Computed values

layered perovskite Sr2RuO4 (I4/mmm); PW91; N(E) within ~0.2 eV of EF: 0.477 states/eV per atom
zinc-blende GaP (F-43m); LDA; mean atomic volume: 19.6 Å³/atom; vs observed: volume 20.24 Å³/atom (diffraction)
Zn2SnGeO6 (R3), (0001) in-plane biaxial strain of +2.4%; rigid-ion Morse (force field); mean atomic volume: 10.8 Å³/atom
WMo2N3 (P6_3/mmc); SCAN; N(E) within ~0.4 eV of EF: 0.446 states/eV per atom
clinoenstatite (MgSiO3), under uniaxial strain of +2.4% in the [100] direction; rigid-ion Morse (force field); strain-induced change in total energy: 3.230 meV/atom; uniaxial tensile stress (negative in compression): 4.071 GPa
matlockite (PbFCl) (P4/nmm), -3% uniaxial strain along [001]; HSE06@PBE; computed energy band gap: 4.52 eV; vs observed: unstrained PbFCl (P4/nmm): band gap 5.2 eV (single crystal, reflection spectroscopy)
hcp Ag (P6_3/mmc), +2.4% biaxial strain in (10-10), no Poisson relaxation; SCC-DFTB (tight binding); N(E) within ~0.2 eV of EF: 0.361 states/eV per atom; mean Fermi velocity ⟨vF⟩: 11.14 10⁵ m/s; strain-induced change in total energy: 15.28 meV/atom; avg. in-plane stress (+ = tension): 4.934 GPa
SrPbSn2O6 (I-42m), uniaxial [110] strain of -1.5%, laterally clamped; PBE; mean nearest-neighbour distance: 2.180 Å; minimum distance from Sn to its nearest neighbors: 2.058 Å; maximum first-shell Sn–neighbour separation r_max: 2.096 Å
Rb2PtC2 (P-3m1); r2SCAN; mean atomic volume: 26.3 Å³/atom; vs observed: volume 26.08 Å³/atom (diffraction)
Pt2Al3 (P-3m1), under an applied pressure of 4 GPa; r2SCAN; unit-cell edge length a: 4.173 Å; cell length c: 5.161 Å; crystal density: 10.05 g cm⁻³; mean nearest-neighbour distance: 2.494 Å; minimum distance from Pt to its nearest neighbors: 2.478 Å; maximum first-shell Pt–neighbour separation r_max: 2.960 Å; vs observed: Pt2Al3 (Ni2Al3 type, P-3m1) at ambient pressure: a = 4.207, c = 5.173 Å (powder XRD with LaB6 standard); Pt2Al3 (phase not stated) at ambient pressure: density 9.862 g/cm³ (phase stable below 1794 K, X-ray)
Mg2In2O5 (P63/mmc), -1% biaxial strain in the (11-20) plane; r2SCAN; mean atomic volume: 12.8 Å³/atom
Y2Sc4GaN7 (I4mm), constrained to the Y2Sc4InN7 lattice; PBEsol; mean nearest-neighbour distance: 2.180 Å; mean distance d_avg of the 6 nearest atoms from the Ga site: 2.324 Å